At the PET-OMat-S (machine-learned potential) level, CuAg3Si2Se6 (P1) shows a volume of 24 Å3/atom. According to r2SCAN, SrCaMn4Ge4 (Cmmm) has a unit-cell parameter a of 6.051 angstrom, a cell length b of 11.02 angstrom, a c-axis length of 6.050 angstrom, a density of 5.253 g/cm^3 and an average nearest-neighbor distance ⟨d<sub>NN</sub>⟩ of 2.712 angstrom. At the PBEsol level, GaBNSb (P3m1) (+3.6% biaxial strain in the (0001) plane) shows a calculated electronic band gap of 0.0 eV. According to HSE06, Ni5Ge (P2/m) has a calculated electronic band gap of 0.0 eV. At the r2SCAN+rVV10 level, tetragonal Al<sub>4</sub>ScN<sub>5</sub> (I-4m2) (uniaxially strained by -1.5% along [100]) shows a calculated minimum vertical band gap of 2.981 eV. As measured, Sc0.20Al0.80N (wurtzite, P63mc) has a band gap of 5.4 eV (film, optical absorption). According to PBEsol, rhombohedral Hg<sub>2</sub>Cd<sub>2</sub>SeTe<sub>3</sub> (R3m) has a ΔE<sub>f</sub> of -0.3 eV per atom. According to r2SCAN, tetragonal RuTi<sub>2</sub>B<sub>2</sub> (P4/mbm) has a volume of 11 Å3/atom. At the vdW-DF3-opt2 level, orthorhombic CdMg<sub>3</sub>Te<sub>2</sub>S<sub>2</sub> (Cmm2) shows a ΔE<sub>f</sub> of -1.0 eV per atom. According to HSE06, NaSc2BiO6 (R3) (at 4 GPa) has a volume of 12 Å3/atom. At the rSCAN level, tetragonal Zn<sub>2</sub>MgO<sub>3</sub> (I-4m2) shows a volume of 12 Å3/atom. At the SevenNet-l3i5 (machine-learned potential) level, monoclinic BiAgO<sub>2</sub> (C2/m) shows a volume of 19 Å3/atom. At the PET-OMat-S (machine-learned potential) level, cubic IrPdHf<sub>2</sub> (Fm-3m) shows a volume of 18 Å3/atom. At the r2SCAN level, tetragonal WMoAgLaO<sub>8</sub> (I-4) shows a ΔE<sub>f</sub> of -2.4 eV per atom. At the PBEsol level, tetragonal NiMg<sub>5</sub> (P4/mmm) shows a frequency of the lowest Γ-point optical mode (negative values denote imaginary frequencies) of 92.92 cm⁻¹, a 300 K lattice-scattering resistivity in the basal plane of 5.458 μΩ cm, a ρ<sub>c</sub> (phonon-limited, 300 K) of 6.426 μΩ cm, a λ<sub>ep</sub> of 0.231 and an electron mean free path λ (300 K) of 19.10 nm. According to BLYP, La4Pb3GeO4 (I4mm) (on the lattice of La4SnPb3O4) (remark: doubtful) has a density of states N(E) averaged over approximately E<sub>F</sub> ± 0.4 eV of 0.328 states/eV per atom. According to PET-OMat-S (machine-learned potential), hexagonal MoYB<sub>4</sub> (P6/mmm) (remark: without LO-TO splitting) has a highest-frequency Γ mode without LO–TO splitting of 731 cm⁻¹. At the r2SCAN level, rhombohedral Cd<sub>5</sub>MgSe<sub>6</sub> (R3) shows a volume of 28 Å3/atom. At the HSE06 level, CaIn2P2 (R-3m) shows a calculated minimum vertical band gap of 1.187 eV. According to BEEF-vdW, rhombohedral Ga<sub>7</sub>As<sub>4</sub>Sb<sub>3</sub> (R3m) (remark: doubtful: it includes the strain energy of another functional's geometry) has a ΔE<sub>f</sub> of -0.2 eV per atom. According to PBE0+SOC, Pb6SSe3Te2 (C2/m) has a calculated electronic band gap of 0.8 eV. According to revTPSS, orthorhombic MgCa<sub>4</sub>Te<sub>4</sub>S (Immm) (remark: doubtful: it includes the strain energy of another functional's geometry) has a Ca<sub>4</sub>MgS<sub>5</sub>–Ca<sub>4</sub>MgTe<sub>5</sub> mixing energy (Immm endmembers as reference) of 32.86 meV/atom. According to SevenNet-0 (machine-learned potential), trigonal Bi<sub>2</sub>Pt<sub>2</sub>LaBa (P-3m1) (remark: without LO-TO splitting) has a highest-frequency Γ mode without LO–TO splitting of 128 cm⁻¹. At the rev-vdW-DF2 level, tetragonal AuTa (P4/nmm) (remark: without LO-TO splitting) shows a highest-frequency Γ mode without LO–TO splitting of 180 cm⁻¹. According to SCAN+rVV10, Nb4CuSn (I422) has a density of states N(E) averaged over approximately E<sub>F</sub> ± 0.2 eV of 0.740 states/eV per atom.